Simulation summary

Within DFT-PBEsol, MoNbN (No. 156) (on the lattice of TaNbN) is found to have a computed VBM–CBM gap of 0.0 eV.

YNbCoAu (No. 38) was studied in DFT-r2SCAN, where its first-shell Co bond distance (max.) equals 2.724 Å.

Within DFT-PBE, SnMoTe4 (P2/m) is found to have an electronic density of states near the Fermi level (within about 0.2 eV) of 0.657 states/eV per atom.

Within DFT-PBEsol, WMnCo2P2 (No. 31) (+3% biaxial strain in the (100) plane) is found to have a lattice parameter along the a axis of 3.421 Å, a b lattice parameter of 5.973 Å, a lattice constant c of 6.864 Å, a crystallographic density Dx of 9.910 g/cm³, a nearest-neighbor distance averaged over all atoms of 2.295 Å and a shortest Co nearest-neighbour distance of 2.205 Å.

A 2D form of MoSe2 (molybdenum diselenide) (-1.5% biaxial strain in its plane) was studied in DFT-PBE, where its lowest optical phonon frequency at Γ (imaginary shown as negative) equals 164.0 1/cm.

Sc6InN7 (No. 166) (+2% biaxial strain in the (0001) plane) was studied in SevenNet-0 (machine-learned potential), where its strain energy per atom equals 10.54 meV/atom and its half-trace of the in-plane stress tensor (compression negative) equals 7.168 GPa.

NiAs-type CrSb (P63/mmc) (-1% uniaxial strain along [11-20]) was studied in DFT (LDA), where its computed VBM–CBM gap equals 0.0 eV. In experiments on unstrained CrSb (P63/mmc), the band gap is 0 eV (a metal, no gap).

ordered Sr0.5Ca0.5H2 (No. 31) was studied in DFT-PBE, where its ΔHf equals -0.5 eV atom⁻¹.

corundum vanadium sesquioxide (No. 167) (-0.75% biaxial strain in the (0001) plane) was studied in DFT-PBEsol (remark: doubtful), where its electronic density of states near the Fermi level (within about 0.2 eV) equals 0.311 states/eV per atom and its spin polarization near the Fermi level equals 5.61 %.

Within DFT-HSE06, a 2D form of InSbSeTe2 (remark: doubtful) is found to have an EA of 4.7 eV.

SnMoSe4 (No. 10) was studied in DFT (LDA) (remark: doubtful: it includes the strain energy of another functional's geometry), where its ΔHf equals -0.3 eV atom⁻¹.

Sc4Ga3AlN8 (No. 6) was studied in DFT (LDA), where its effective mass of electrons equals 0.35 m0.

Mn6SiSnC2 (P4/mmm) was studied in DFT-PBEsol, where its electronic density of states near the Fermi level (within about 0.2 eV) equals 0.694 states/eV per atom, its spin polarization near the Fermi level equals -37.11 % and its largest single-site spin moment (m_max) equals 0.995 μ_B.

Within GW (G0W0 from PBE), Al3As2Sb (I-4m2) is found to have a computed minimum direct band gap of 1.881 eV.

Within PBE+D3(BJ), AuGaSeTe (No. 156) is found to have an electronic density of states near the Fermi level (within about 0.2 eV) of 0.370 states/eV per atom.

Within DFT-HSE06, CsAgO (I4/mmm) (+2% biaxial strain in the (001) plane, other dimensions held) is found to have a computed minimum direct band gap of 2.633 eV.